Compound  Symmetry  Case  Functional  Volume [Å³ per atom]  experimental value
diamond cubic Si  Fd-3m  at 8 GPa  GGA-PBEsol  19  Si (Fd-3m) at ambient pressure: volume 20.02 Å³/atom (diffraction)
zinc-blende InP  -  pressurized to 4 GPa  r²SCAN  24  InP (F-43m) at ambient pressure: volume 25.27 Å³/atom (diffraction)
Be2 Ca1 P2  P3̄m1, No. 164  -  PET-MAD-S 1.6 (machine-learned potential)  16  -
L12 ScPd3  Pm-3m  -  GGA-PBEsol  15  volume 15.63 Å³/atom (diffraction)
AlB2-type YB₂  -  pressurized to 3 GPa  MACE-MPA-0 (machine-learned potential)  12  YB2 (P6/mmm) at ambient pressure: volume 12.12 Å³/atom (diffraction)
rock-salt ScSb  -  -  GGA-PBEsol  24  volume 25.14 Å³/atom (diffraction)
Zr2TaC2N  P-3m1  -  PET-OMAD-S (machine-learned potential)  12  -
Ti2CN  P4/mmm  -  PET-OMAD-S (machine-learned potential)  10  -
Ca1 Mg2 N2  P3̄m1, No. 164  (0001) plane strained biaxially by -0.8%  GGA-PBEsol  13  -
thortveitite-type Y₂Si₂O₇  -  -  DFT-LDA  13  volume 12.92 Å³/atom (280 K, diffraction)
ordered Ta₀.₅Nb₀.₅Ru  P4/mmm, No. 123  -  GGA-PBE  16  -
rock-salt SrO  Fm3̄m, No. 225  -  GGA-PBEsol  17  volume 17.18 Å³/atom (diffraction)